DFT results

Ca12Al14O33 (C12A7) (No. 82) by DFT-r2SCAN → density ρ 2.69 g/cm^3, decomposition energy ΔEd (compound minus competing phases) 17 meV atom⁻¹, E_coh per atom 6.16 eV atom⁻¹ [expt.: Ca12Al14O33 (I-43d): density 2680 kg/m³ (X-ray)]
Er4RuHg (No. 216) by r2SCAN+rVV10 → elongation of the Wulff shape 1, flatness of the equilibrium crystal shape 1, Wulff area ratio A_{hkl}/A_total for the dominant form 31 %, area-weighted mean surface energy from the Wulff construction 1.39 J/m^2, E_f of a 5 nm nanoparticle -0.202 eV atom⁻¹, sphericity of the equilibrium crystal shape 0.98
Hg2GeSe4 (No. 82) by DFT-HSE06 → calculated smallest direct gap 1.24 eV, calculated Eg (with SOC) 1.10 eV [expt.: band gap 1.17 eV (low-temperature tetragonal), band gap 1.17 eV (powder, UV-vis diffuse reflectance)]
Mn5GeSi2 (No. 63) by DFT-r2SCAN → magnetic moment per atom 1.79 μB per atom
alpha-La2W2O9 by r2SCAN+rVV10 → density ρ 7.59 g/cm^3, E_coh per atom 6.99 eV atom⁻¹
niggliite (PtSn), (21-30)-oriented surface by DFT-r2SCAN → work function 4.64 eV
Y4PbS2 (Cmcm) by DFT-r2SCAN → E_f -1.56 eV atom⁻¹
SrGaAlTe4 (I222) by DFT-HSE06 → calculated smallest direct gap 1.74 eV, calculated Eg (with SOC) 1.25 eV
In2Hf5N3 (No. 166) by DFT-r2SCAN → modulus of rigidity 107 GPa, modulus of elasticity in tension 266 GPa
scheelite-type strontium tungstate by r2SCAN (on a learned potential's structures, which DFT didn't relax again where its forces were small, with any size correction from that potential's own relaxations) → interstitial Cu migration barrier along the lowest-energy path 0.859 eV
rhombohedral aluminum carbide by DFT-r2SCAN → electron effective mass for density of states calculations 0.99 m0, DOS effective mass md* for holes 3.97 m0, smallest splitting between the lowest and next conduction bands near the conduction band minimum 1.11 eV, lightest principal electron mass 0.28 m0, largest principal value of the conduction-band effective mass tensor 1.15 m0, absolute CBM offset between spin channels 0.00 eV
(221)-oriented B2 CaPd surface by DFT-r2SCAN → surface energy γ 0.88 J/m^2
rhombohedral C60 polymer (C) (R-3m), (0001) surface by r2SCAN+rVV10 → surface energy γ 0.13 J/m^2 [expt.: C (graphite, P63/mmc): surface energy 0.11 J/m² ((0001) face, basal plane, approximate)]
(104)-oriented LaPd2As2 surface (No. 139) by DFT-r2SCAN → surface energy γ 0.78 J/m^2
NaBa4B3N6 (No. 229) by DFT-r2SCAN → E_f -1.18 eV atom⁻¹
SrV4O9 (No. 85) by r2SCAN+rVV10 → modulus of rigidity 39 GPa, modulus of elasticity in tension 95 GPa
Mn2TaSe6 (C2/m) by r2SCAN+rVV10 → cell volume per atom 21.9 Å³ per atom
BiAlTeO6 (No. 149) by DFT-r2SCAN → cell volume per atom 12.4 Å³ per atom
(001)-oriented tetragonal CsPb2Cl5 surface by r2SCAN+rVV10 → VBM depth below vacuum 5.54 eV
Ba12La8Ti8Nb7SbO60 (No. 156) by DFT-r2SCAN → calculated electronic band gap 2.96 eV
Ba8Sr7Rh(O2)16 (No. 1) by DFT-r2SCAN (remark: the magnetic order is undecided) → magnetic moment per atom 0.02 μB per atom
(10-12)-oriented Zr2TiN surface (No. 194) by DFT-r2SCAN → work function 3.56 eV
Hf3ZrO8 (No. 2), neutral missing O atom, O-rich by DFT-r2SCAN → formation energy 6.68 eV
Ba3In2P4 (No. 15) by DFT-HSE06 → calculated smallest direct gap 1.82 eV